First-principles data

tetragonal HfZrMo (I4mm) by DFT (r2SCAN) → volume 20 A^3/atom
Sc2Pd5Cu (Pbam) by DFT (r2SCAN) → bare plasma frequency ωpl 4.07 eV, Fermi velocity vF (rms) 6.69 ×10⁵ m/s, ρλ 21.1 ×10⁻¹⁶ Ω m², minimum plasma energy ħω_p 3.81 eV, largest intraband plasma frequency 4.21 eV, resistivity scaling figure of merit ρλ for the best axis 19.9 ×10⁻¹⁶ Ω m²
orthorhombic AgAsS3 (Pnma) by r2SCAN+rVV10 shifted to the HSE06 gap → theoretical absorption onset relative to the band gap 0.05 eV, direct absorption onset at α = 10 μm⁻¹ 2.69 eV, direct absorption coefficient at 589 nm 0.00 per μm, ideal PCE at 0.5 μm absorber thickness (direct transitions only) 19.0 %
NaTeO2Br (P21/m) by r2SCAN shifted to the HSE06 gap → direct absorption onset at α = 1 μm⁻¹ 3.82 eV, theoretical absorption onset relative to the band gap 0.51 eV, direct absorption onset at α = 10 μm⁻¹ 3.88 eV, direct absorption coefficient at 589 nm 0.00 per μm, ideal PCE at 0.5 μm absorber thickness (direct transitions only) 0.2 %
tetragonal ZrIn5 (P4/mmm) by DFT (r2SCAN) → absorption cross section per unit volume of a small sphere in water from 400 to 700 nm 6.6 μm²/μm³, absorption cross section per unit volume of a small sphere in water from 700 to 1350 nm 2.3 μm²/μm³
hexagonal Ti2At3Cl3 (P-62m) by r2SCAN+rVV10 → Ti-site Vzz -7.85 ×10²¹ V/m², asymmetry parameter of the electric field gradient at Ti 0.02, absolute value of the nuclear quadrupole coupling constant of titanium 46.9 MHz, highest pure quadrupole resonance frequency of titanium 10.0 MHz, At-site Vzz 48.0 ×10²¹ V/m², asymmetry parameter of the electric field gradient at At 0.83
K2Sr3Mn2(P2O7)3 (P21) by r2SCAN+U → volume 14 A^3/atom; vs lab value: volume = 14.26 Å³/atom (293 K, diffraction)
monoclinic Sr3InP (C2/m) by r2SCAN+rVV10 → N(EF) 0.33 per eV per atom
tetragonal CaYON (P4/mmm) by r2SCAN shifted to the HSE06 gap → theoretical absorption onset relative to the band gap 0.01 eV, direct absorption onset at α = 10 μm⁻¹ 2.41 eV, direct absorption coefficient at 589 nm 5.2 per μm, ideal PCE at 0.5 μm absorber thickness (direct transitions only) 27.4 %
CsIn4Br5 (I4/mmm) by r2SCAN+rVV10 shifted to the HSE06 gap → long-wavelength limit of the optical refractive index n∞ 2.22, high-frequency dielectric constant 4.91, refractive index at a wavelength of 589 nm 2.47, birefringence in the long-wavelength limit 0.002, Δn(589 nm) 0.061, direct absorption onset at α = 1 μm⁻¹ 2.25 eV
monoclinic CsPuGeTe3 (P21/m) by r2SCAN+rVV10 → electron DOS effective mass 1.6 mₑ, electron effective density of states (Nc) at 300 K 5e+19 cm⁻³, energy offset of the next same-spin conduction band 0.00 eV, energy offset to the CBM of the other spin channel 0.00 eV, hole effective mass 2.2 mₑ, DOS effective mass m*_DOS (holes) 3.2 mₑ
InGaF4 (Cmcm) by DFT (r2SCAN) → number of electrons in occupied 4p states per Ga atom 0.6, occupied Ga 4p band centre relative to the VBM -5.93 eV, number of electrons in occupied 2p states per F atom 5.6, occupied F 2p band centre relative to the VBM -4.53 eV
rhombohedral Sc3MnNi8 (R3m) by DFT (r2SCAN) → ρλ along the worst axis 16.0 ×10⁻¹⁶ Ω m², current spin polarisation P -12 %
Gd2CBr (P63/mmc) by DFT (r2SCAN) → slope of ln(magnetic moment) vs. ln(volume) 0.04, bulk modulus of elasticity 72.6 GPa
Li2MgPd2ZnGa2 (P-4m2) by DFT (r2SCAN) → spectral reflectance R(λ) at 450 nm 38 %, spectral reflectance R(λ) at 550 nm 63 %, spectral reflectance R(λ) at 633 nm 84 %, spectral reflectance R(λ) at 650 nm 85 %
monoclinic Na2Cr3Cl8 (C2/m) by r2SCAN+U+rVV10 → Na-site Vzz -0.54 ×10²¹ V/m², asymmetry parameter of the electric field gradient at Na 0.61, absolute value of the nuclear quadrupole coupling constant of sodium 1.36 MHz, highest pure quadrupole resonance frequency of sodium 0.721 MHz
tetragonal Nb2Ni2Rh (P4/mbm) by DFT (r2SCAN) → λ_dip (reflectance) 670 nm, dip reflectance 51 %
tetragonal Zr4Fe3Al16 (P4/mmm) by DFT (r2SCAN) → ⟨V_Bader⟩(Zr) 16.1 Å3, ⟨V_Bader⟩(Fe) 28.9 Å3, ⟨V_Bader⟩(Al) 13.9 Å3
triclinic NaSeBr4 (P-1) by hybrid DFT (HSE06) → theoretical minimum direct energy gap 1.09 eV
monoclinic Lu3BiO3 (C2/m) by DFT (r2SCAN) → number of electrons in occupied 6p states per Bi atom 3.9, occupied Bi 6p band centre relative to the VBM -2.95 eV, number of electrons in occupied 2p states per O atom 4.9, occupied O 2p band centre relative to the VBM -6.38 eV
LaBiO2Br2 (P4mm) by r2SCAN+rVV10 → CBM effective mass 0.30 mₑ
tetragonal Cs2KNbPo4 (I-42m) by r2SCAN+rVV10 shifted to the HSE06 gap → ordinary refractive index at 589 nm 3.06, refractive index along the c axis at 589 nm 3.11
monoclinic MnZrTiSe4 (Cm) by DFT (r2SCAN) → ⟨V_Bader⟩(Mn) 12.2 Å3, ⟨V_Bader⟩(Zr) 13.7 Å3, ⟨V_Bader⟩(Ti) 11.0 Å3, ⟨V_Bader⟩(Se) 28.8 Å3
rhombohedral Y3MnRh8 (R3m) by DFT (r2SCAN) → net spin moment 0.0 Bohr magnetons per atom
CaMn(SeO4)2 (R-3) by r2SCAN+U → Curie temperature 1.8 K, TMF 2.6 K, θCW 2.6 K, magnon bandwidth 0.40 meV, spin-wave stiffness coefficient 1.0 meV Å², exchange stiffness A 0.01 pJ/m
tetragonal C10H16N8O3 (I41) by r2SCAN+rVV10 → enthalpy of formation -0.2 eV atom⁻¹
PdSn (P63/mmc) by DFT (r2SCAN) → N(EF) 0.45 per eV per atom
KBaUS4 (I4mm) by hybrid DFT (HSE06) → theoretical band-gap energy 2.1 eV
tetragonal Nb2Ir2GaBi (I-42d) by r2SCAN shifted to the HSE06 gap → long-wavelength limit of the optical refractive index n∞ 4.35, high-frequency dielectric constant 18.9, refractive index at a wavelength of 589 nm 6.19, birefringence in the long-wavelength limit 0.020, Δn(589 nm) 0.149, direct absorption onset at α = 1 μm⁻¹ 1.52 eV
SrPdCuGa2 (P4/nmm) by DFT (r2SCAN) (remark: metallic, and in good metals electrons carry most of the heat) → ratio of bulk to shear moduli (K/G) 2.65, longitudinal speed of sound 3.89 km s⁻¹, shear-wave speed cs 1.95 km s⁻¹, average sound speed v_avg 2.19 km s⁻¹, θD 244 K, minimal lattice thermal conductivity (k_min) 0.61 W m⁻¹ K⁻¹
Gd3Ni6Al2 (Im-3m) by DFT (r2SCAN) → mean atoms-in-molecules (AIM) charge on Gd 1.23 e, mean atoms-in-molecules (AIM) charge on Ni -1.00 e, mean atoms-in-molecules (AIM) charge on Al 1.16 e
orthorhombic Ta6CoRh5 (Immm) by DFT (r2SCAN) → mean atoms-in-molecules (AIM) charge on Ta 1.04 e, mean atoms-in-molecules (AIM) charge on Co -0.61 e, mean atoms-in-molecules (AIM) charge on Rh -1.12 e